Compound; Space group; Case; Theory; Remark; Result; experiment
trigonal Pb2GeBr6; P-31m; -; rev-vdW-DF2; -; volume 33.6 Å³/atom; -
orthorhombic AsCl5; Pmmn; -; hybrid DFT (HSE06); -; theoretical band gap 2.74 eV; -
monoclinic Cs3Hg6Sn4F23; C2/m; -; an independent-particle absorption spectrum (r2SCAN, shifted to HSE06's gap); -; "birefringence at 589 nm 0.530; refractive index at 589 nm 1.84; theoretical height of the onset of absorption above the band gap 0.17 eV"; -
tetragonal AgGaGeSe4; I-4; -; at 0 K, r2SCAN+rVV10; -; "largest clamped Pockels coefficient r 5.92 pm/V; largest clamped n³r 116.2 pm/V; clamped n³r over the permittivity along the field in the best direction 11.85 pm/V"; -
tetragonal BaGe2As2; P42mc; -; DFT (r2SCAN); -; volume 26.9 Å³/atom; volume 26.26 Å³/atom (diffraction)
tetragonal MgMnHf2N4; I-4m2; -; DFT (r2SCAN); -; energy of formation -1.50 eV/atom; -
tetragonal InSn2Br5; I4/mcm; -; r2SCAN+rVV10; -; mean electron mass 0.46 m_e; -
trigonal ZrV2O6F2; P-3m1; -; r2SCAN+rVV10; -; energy of formation -3.00 eV/atom; -
K3BAs2; C2/c; -; r2SCAN, of the electrons alone, at long wavelengths; -; "birefringence 0.537; refractive index 2.084"; -
trigonal Na5S2Br; P3m1; -; an optimally tuned hybrid (PBE-based, with a spin-orbit correction); -; theoretical excess of the least direct gap over the band gap, by the optimally tuned hybrid 0.00 eV; -
tetragonal NaInS2; I-42d; -; DFT (r2SCAN); -; "density 3.16 g/cm³; energy above competing phases 38 meV/atom; cohesive energy 3.41 eV/atom"; -
BaSn2I6; P-31m; -; DFT (r2SCAN); -; electronic permittivity by r2SCAN 5.01; -
Ac2BeSnO6; R-3; -; DFT (r2SCAN); -; "density-of-states mass of the electrons 0.44 mₑ; electron mass in the lightest direction 0.43 mₑ; electron mass in the heaviest direction 0.45 mₑ; electrons' distance to the next band at their edge 0.41 eV; density-of-states mass of the holes 8.25 mₑ; hole mass in the lightest direction 0.97 mₑ"; -
orthorhombic Be(OH)F; Pmn21; gap: G0W0; the Bethe-Salpeter equation (on r2SCAN's bands); -; "binding energy of the lowest singlet exciton by the Bethe-Salpeter equation 1.237 eV; height of the first bright exciton above the lowest singlet 0.000 meV; separation of the lowest singlet from the first that isn't dark 0.000 meV; total oscillator strength of the first bright exciton 2.18 per nm³; best-polarised oscillator strength of the first bright exciton 6.5 per nm³; height of the lowest singlet exciton above the lowest triplet 131.0 meV"; -
monoclinic MgC2O4; P21/c; -; HSE06, of the electrons alone, at long wavelengths; -; "birefringence 0.163; refractive index 1.603"; -
tetragonal CaMgGe; P4/nmm; -; an independent-particle absorption spectrum (r2SCAN, shifted to G0W0's gap); on G0W0's gap; "birefringence at 1064 nm 0.011; refractive index at 1064 nm 3.98"; -
Mg4Hg3F12; R3; -; hybrid DFT (HSE06); -; "theoretical least direct gap 4.28 eV; theoretical band gap with spin-orbit coupling 4.12 eV"; -
CaYRu4Si4; P4/mmm; -; DFT (r2SCAN); -; volume 16.7 Å³/atom; -
monoclinic Cs2KSc3Hf2S10; Cm; -; r2SCAN+rVV10; -; volume 26.8 Å³/atom; -
hexagonal RbHgAs; P63/mmc; -; PBEsol, fully quasi-harmonic; -; mean linear thermal expansion at 300 K in the full quasi-harmonic approximation by PBEsol 28.0 10⁻⁶/K; -
Tl3PO4; P63; -; DFT (r2SCAN); -; static permittivity 13.0; -
tetragonal LiNiP; P4/nmm; -; DFT (r2SCAN); -; net moment 0.00 μB/atom; -
monoclinic CsPbBiS3; P21/m; -; r2SCAN+rVV10; -; volume 29.1 Å³/atom; -
In2AsP3O12; P63; -; DFT (r2SCAN); -; "density 4.10 g/cm³; energy above competing phases -20 meV/atom; cohesive energy 5.03 eV/atom"; -